Simulation summary

When NiAs-type niobium monosulfide (P63/mmc) is calculated with PET-OMAD-S (machine-learned potential) (remark: doubtful: it relaxed to a cell whose proportions differ from the given one's by over 8%), the C44 is 66.54 GPa, the Poisson's ratio (Voigt–Reuss–Hill average) is 0.315, the longitudinal sound speed in the polycrystalline material is 6.442 km s⁻¹, the polycrystalline transverse sound velocity is 3.347 km s⁻¹ and the elastic Debye temperature θD is 447.9 K.
When monoclinic TaMo3Se5Te3 (Pm) is calculated with LDA, the formation enthalpy is -0.5 eV atom⁻¹.
We ran LDA on orthorhombic GaAl2P2As (Imm2) and found that its volume is 21 Å^3/atom.
We ran PBEsol on trigonal Ag2PdSn (P3m1) (on the lattice of Ag2CuSn) and found that its average distance from each atom to its closest neighbor is 2.745 Å and its mean bond length between the Pd site and its 12 nearest neighbours is 2.888 Å.
We ran r2SCAN on trigonal magnesium bismuthide and found that its formation enthalpy is -0.3 eV atom⁻¹. As measured, it has a formation enthalpy of -0.32 eV/atom (298 K, thermochemical tables).
We ran PBE+D3 on hexagonal InS (indium monosulfide) (P-6m2) (remark: doubtful: it includes the strain energy of another functional's geometry) and found that its formation enthalpy is -0.6 eV atom⁻¹. In the lab, InS (Pnnm) shows a formation enthalpy of -133.9 kJ/mol, or -0.6939 eV/atom (298 K).
When AgCuAl (P3m1) (at 9 GPa) is calculated with PBEsol, the min. optical phonon freq. at Γ (imag. as negative) is 93.65 cm⁻¹.
We ran PBE on NaY2CuS4 (Cmcm) and found that its average electron effective mass is 0.79 m_e.
When hexagonal AgAu4Pd (P-6m2) is calculated with BLYP, the formation enthalpy is 0.0 eV atom⁻¹.
When Ni3HgO4 (Pm-3n) is calculated with PET-OMat-S (machine-learned potential), the isotropic shear modulus μ (Hill approximation) is 29.66 GPa, the Hill-averaged Young's modulus is 80.64 GPa, the C11 is 192.7 GPa, the C12 is 47.02 GPa and the C44 is 14.58 GPa.
We ran PBEsol on cubic K2TeBr6 (potassium hexabromotellurate) (Fm-3m) (at 2 GPa) and found that its hole eff. mass (directional harmonic avg.) is 1.318 m_e.
We ran WC on rhombohedral ZnGeCl6 (R-3) (on the lattice of ZnSnCl6) and found that its average electron effective mass is 0.58 m_e.